Calculated properties

| Crystal | Symmetry | System | Functional | Calculated bandgap energy [eV] | experiment |
|---|---|---|---|---|---|
| Li₂W₂O₇ | No. 2 | +2% biaxial strain in the (001) plane, other dimensions held | HSE06@PBE | 5.35 | unstrained Li2W2O7 (P-1): optical gap 4.03 eV (powder, absorption onset in UV-Vis diffuse reflectance) |